C12H16N6O10 (P-1): theory against experiment

Volume
- lab: 8.83 Å³/atom (293 K, diffraction)
- calculated, r²SCAN+rVV10: 8.35 Å³/atom